vdW-DF-C09 predicts that ScMg2TaO6 [Fm-3m] has a calculated band-gap energy of 1.18 eV.
PET-MAD-S 1.6 (machine-learned potential) gives Ag2InSn [Cmmm] ((010)-plane biaxial strain: +2%) a volume of 21.3 Å3/atom.
PET-OMat-S (machine-learned potential) predicts that antiperovskite Y3InC ((110)-plane biaxial strain: -1.2%) has an E(ε) − E(0) of 4.033 meV per atom and a mean in-plane stress σ_∥ (positive = tensile) of -2.285 GPa.
r2SCAN+D3(BJ) predicts that copper(II) bromide [C2/m] ((001)-plane biaxial strain: +0.8%) has a DOS within ~0.2 eV of E_F of 0.699 states/eV per atom, an average electron speed at the Fermi level of 3.346 10⁵ m/s, an E(ε) − E(0) of 0.563 meV per atom and a mean in-plane stress σ_∥ (positive = tensile) of 0.515 GPa.
GFN1-xTB (tight binding) gives zinc-blende GaP [F-43m] (+1.6% biaxial strain in the (001) plane) an E(ε) − E(0) of 3.671 meV per atom and a mean in-plane stress σ_∥ (positive = tensile) of 1.610 GPa.
HSE06@PBE predicts that In2GaBAs4 [I-4] ((100)-plane biaxial strain: -2%) has a calculated smallest valence-to-conduction band gap at the same k-point of 1.129 eV.
DFT-PBE gives Mn5Pt2Pd3 [P2/m] (+3.6% (010) biaxial strain, out-of-plane dimension fixed) a magnetic moment of 2.25 Bohr magnetons per atom.
GFN1-xTB (tight binding) gives a sheet of tungsten disulfide (under an in-plane biaxial strain of -2%) a frequency of the lowest Γ-point optical mode (negative values denote imaginary frequencies) of 314.4 cm⁻¹.
DFT (r2SCAN) gives a sheet of GeSc2Te4 an EA of 4.49 eV.
DFT-PBEsol gives ordered Sn0.5Si0.5O2 [Cmmm] ((010)-plane biaxial strain: -1.2%) a d_max from O to its first coordination shell of 2.297 Å and a lattice strain perpendicular to the (010) planes of 0.290 %.
DFT-PBEsol gives L10 PtFe [P4/mmm] ((110)-plane biaxial strain: -1.5%) (remark: not the ground state) an a-axis lattice constant of 2.704 Å, a c-axis length of 3.596 Å, a ρ of 15.86 g/cm^3, an average nearest-neighbor distance of 2.602 Å, a shortest Fe–neighbor distance in the first coordination shell of 2.602 Å and a d_max from Fe to its first coordination shell of 2.704 Å. In the lab, unstrained PtFe (P4/mmm) shows a = 2.724, c = 3.72 Å (diffraction). In the lab, unstrained PtFe (tetraferroplatinum, P4/mmm) shows a density of 15.07 g/cm³.
AM05 predicts that Fe2CoNi [P3m1] has a DOS within ~0.2 eV of E_F of 1.799 states/eV per atom and an average electron speed at the Fermi level of 2.097 10⁵ m/s.
LAK gives MoFeIr2B2 [Pmn21] a DOS within ~0.4 eV of E_F of 0.413 states/eV per atom, a spin polarisation in the vicinity of the Fermi level of -8.80 % and a maximum site-projected spin moment of 2.986 Bohr magnetons.
DFT (LDA) gives FeB-type TiSi [Pnma] (-2.25% biaxial strain in the (001) plane) a DOS within ~0.2 eV of E_F of 0.325 states/eV per atom.
DFT-PBEsol gives AgCuAl2 [P4mm] (ε_[100] = -3%, uniaxial) a DOS within ~0.2 eV of E_F of 0.364 states/eV per atom and a uniaxial stress (+ tensile, − compressive) of -3.550 GPa.
DFT-PBE gives FeNiO2 [P4/mmm] a volume of 9.6 Å3/atom.
PBE+D3(BJ) predicts that TaWS2Se2 [P-6m2] has an a-axis lattice constant of 3.290 Å, a c-axis length of 12.32 Å, a ρ of 8.439 g/cm^3 and an average nearest-neighbor distance of 2.500 Å.
HSE06@PBE gives ordered Mg0.5Zn0.5S [Cm] ((001)-plane biaxial strain: -1.2%) a calculated band-gap energy of 3.97 eV.
DFT-PBEsol predicts that FePt3 [P4/mmm] (ε_[001] = +0.8%, uniaxial) has an a-axis lattice constant of 3.855 Å, a c-axis length of 3.856 Å, a ρ of 18.58 g/cm^3, an average nearest-neighbor distance of 2.726 Å, a shortest Pt–neighbor distance in the first coordination shell of 2.726 Å and a d_max from Pt to its first coordination shell of 2.726 Å. When unstrained FePt3 (isoferroplatinum, Pm-3m) is measured, the density is 18.41 g/cm³ (calculated from X-ray cell).
DFT-PBEsol gives BaPbHf2O6 [Amm2] (remark: doubtful; without LO-TO splitting) a highest-frequency Γ mode without LO–TO splitting of 747 cm⁻¹.
DFT-PBE gives HgZnSe2 [P3m1] a volume of 27.1 Å3/atom.
DFT (r2SCAN) predicts that β-titanium (at 2 GPa) has a calculated band-gap energy of 0.00 eV. Experiment gives Ti (β (bcc), Im-3m) at ambient pressure a band gap of 0 eV (metallic, no gap).
DFT-PBE predicts that ordered Ga0.2Al0.8P [I-4m2] (+1% (001) biaxial strain, out-of-plane dimension fixed) has an E(ε) − E(0) of 2.280 meV per atom and a mean in-plane stress σ_∥ (positive = tensile) of 1.778 GPa.
PBEsol+D3(BJ) gives γ-triphosphorus pentanitride ((001)-plane biaxial strain: -1.2%) a volume of 8.9 Å3/atom. In experiments on unstrained P3N5 (Imm2), the volume is 9.25 Å³/atom (diffraction).
WC gives ordered Cd0.5Zn0.5Te [P3m1] a calculated smallest valence-to-conduction band gap at the same k-point of 0.497 eV.
LDA+U predicts that marcasite-type iron diselenide [Pnnm] ((010)-plane biaxial strain: +1%) has a frequency of the lowest Γ-point optical mode (negative values denote imaginary frequencies) of 143.7 cm⁻¹.
DFT-PBE predicts that a sheet of Sn3WS4Se4 has a calculated band-gap energy of 0.00 eV.
DFT-PBE predicts that a sheet of GeInSbTe4 has an average nearest-neighbor distance of 2.954 Å, a separation of the outermost nuclei along the surface normal of 10.90 Å, an a-axis lattice constant of 4.284 Å and an average In-site bond length (6 nearest neighbors) of 3.035 Å.
DFT-PBEsol predicts that ordered Ge0.5Si0.5O2 [F-43m] (at 1.5 GPa) has a calculated smallest valence-to-conduction band gap at the same k-point of 4.407 eV.
MACE-MPA-0 (machine-learned potential) predicts that ordered Na0.75Li0.25Br [P-43m] has an enthalpy of formation of -1.65 eV/atom.
DFT (LDA) predicts that TaNbS5 [Pm] has a calculated band-gap energy of 0.00 eV.
DFT-PBEsol gives Zn2C [Fm-3m] a ρ of 7.028 g/cm^3, an average nearest-neighbor distance of 2.221 Å, an a-axis lattice constant of 5.129 Å and an average Zn-site bond length (4 nearest neighbors) of 2.221 Å.